hexagonal MoP (pressure: 10 GPa) was studied in PET-MAD-S 1.6 (machine-learned potential), where its lowest optical phonon at the zone centre (negative if imaginary) equals 376.8 cm⁻¹.
Within revPBE, BaAl₄ (I4/mmm) is found to have a lowest optical phonon at the zone centre (negative if imaginary) of 75.54 cm⁻¹.
Within SevenNet-l3i5 (machine-learned potential), Mg₂AuAgZn₂ (P6̄m2) is found to have a volume of 18 Å³/atom.
Within PW91, Mn₃Co₃AsP₂ (P6̄2m) (applied [11̄00]–[112̄0] shear of +6.75%) is found to have a calculated band gap of 0.0 eV.
Al₃ScN₄ (P4̄3m) was studied in DFT-PBE (remark: without LO-TO splitting), where its highest zone-center phonon equals 699 cm-1.
Within GFN1-xTB (tight binding), wurtzite InP (P63mc) is found to have an elastic constant C44 of 20.30 GPa.
A nanosheet of GeSb₂S₄ (in the GeSb₂Se₄ lattice) was studied in PBE+D2 (remark: doubtful), where its density of states within about 0.2 eV of the Fermi level equals 0.127 states/eV per atom.
Within GW (G0W0 from PBE), SnSiN2O (Cc) is found to have a calculated smallest direct gap of 3.898 eV.
PdWSe₄ (P2/m) was studied in vdW-DF-cx, where its density of states within about 0.2 eV of the Fermi level equals 0.586 states/eV per atom.
Rb2PtC2 (P-3m1) was studied in DFT-PBE (remark: without LO-TO splitting), where its highest zone-center phonon equals 1777 cm-1. Measurements on it find a highest zone-centre phonon of 1833 cm⁻¹ (powder, Raman).
Within DFT-r2SCAN, cubic ZrO₂ (pressure: 3 GPa) is found to have a volume of 11 Å³/atom. Experiment gives ZrO2 (Fm-3m) at ambient pressure a volume of 10.99 Å³/atom (diffraction).
Within DFT (LDA), Hg₆Se₅Te (R3) is found to have a volume of 29 Å³/atom.
Within CHGNet 0.3.0 (machine-learned potential), Ge (P4₃2₁2) (uniaxial [110] strain of -1.2%) (remark: doubtful: it relaxed to a cell whose proportions differ from the given one's by over 8%; without LO-TO splitting) is found to have a highest zone-center phonon of 167 cm-1. Experiment gives unstrained Ge (diamond type, Fd-3m) a highest zone-centre phonon of 301 cm⁻¹ (Raman scattering).
Within DFT-PBEsol, ScCrH₂ (Pmmm) is found to have a formation energy of -0.1 eV/atom.
WMo₃N₂ (Imm2) (+1.6% biaxial strain parallel to (100)) was studied in r2SCAN+rVV10, where its volume equals 12 Å³/atom.
AgAuS (Pnma) was studied in DFT-PBEsol, where its density equals 9.347 g/cm³, its mean distance to the nearest neighbour equals 2.398 Å, its lattice constant a equals 7.755 Å, its lattice constant b equals 4.411 Å, its lattice constant c equals 6.999 Å and its mean distance from the Au site to its 3 nearest neighbours equals 2.486 Å. When AgAuS (petrovskaite) is measured, the density is 9.44 g/cm³ (X-ray density).
Within DFT-r2SCAN, orthorhombic Ca₂Ge (-0.5% biaxial strain parallel to (001)) is found to have an energy relative to the unstrained cell of 0.403 meV/atom and a mean in-plane stress, positive in tension of -0.353 GPa.
Within DFT (LDA), InAlN₂ (Pmc2₁) (+0.8% biaxial strain parallel to (001)) is found to have an energy relative to the unstrained cell of 1.703 meV/atom and a mean in-plane stress, positive in tension of 2.717 GPa.
W₂MnFe (P4/mmm) was studied in LAK, where its magnetic moment equals 0.9 μB/atom.
Within PET-OMat-S (machine-learned potential), AuSbSn2 (P-3m1) is found to have an elastic constant C44 of 13.08 GPa, a Poisson's ratio (Hill average) of 0.419, a longitudinal speed of sound in a polycrystal of 2.379 km/s, a transverse speed of sound in a polycrystal of 0.888 km/s and an elastic Debye temperature of 99.26 K.
Within SevenNet-0 (machine-learned potential), HoPtBi (P4₂/mmc) is found to have a shear modulus (Hill average) of 20.97 GPa, a Young's modulus (Hill average) of 58.43 GPa, an elastic constant C11 of 106.8 GPa, an elastic constant C12 of 82.61 GPa, an elastic constant C13 of 76.29 GPa and an elastic constant C33 of 144.1 GPa.
Within PET-OMat-S (machine-learned potential), CoAgAlAs (Pm) (-2.25% biaxial strain parallel to (001)) is found to have a volume of 15 Å³/atom.
BiNiO₃ (R3c) was studied in DFT-PBEsol, where its formation energy equals -1.1 eV/atom.
A sheet of Pt3TeSSe4 (+1.6% uniaxial strain along a shortest lattice vector) was studied in DFT-PBE (remark: doubtful), where its ionization potential equals 5.8 eV.
SiS2-type BeCl₂ (+2% biaxial strain parallel to (100)) was studied in DFT (LDA), where its lowest optical phonon at the zone centre (negative if imaginary) equals 87.12 cm⁻¹.
Within GW (G0W0 from PBE), LaNbO₄ (P4̄m2) is found to have a calculated smallest direct gap of 3.061 eV. In the lab, LaNbO4 (monoclinic fergusonite, C2/c) shows a band gap of 4.35 eV (powder, UV-vis diffuse reflectance).
Within DFT-PBE, monoclinic NaOH (P2₁/m) (-3% axial strain along [100] at fixed cross-section) is found to have a mean distance to the nearest neighbour of 1.429 Å, a shortest distance from Na to its first shell of neighbours of 2.341 Å and a longest distance from Na to its first shell of neighbours of 2.415 Å.
Within DFT-PBE, LaYOsMg (F4̄3m) is found to have a volume of 24 Å³/atom.
corundum-type V₂O₃ was studied in vdW-DF-cx, where its calculated band gap equals 0.0 eV. In experiments on V2O3 (phase not stated), the band gap is 0.66 eV (low-temperature insulating phase).
Within PET-OMat-S (machine-learned potential), Be2ZnF6 (C222) (+1.6% biaxial strain in the (001) plane) is found to have a volume of 16 Å³/atom.
In2GaPAs2 (Cm) (+1% biaxial strain in the (001) plane) was studied in DFT-PBEsol, where its lowest optical phonon at the zone centre (negative if imaginary) equals 57.62 cm⁻¹.
IrGe (Pnma) was studied in optB88-vdW, where its volume equals 16 Å³/atom. As measured, it has a volume of 15.37 Å³/atom (diffraction).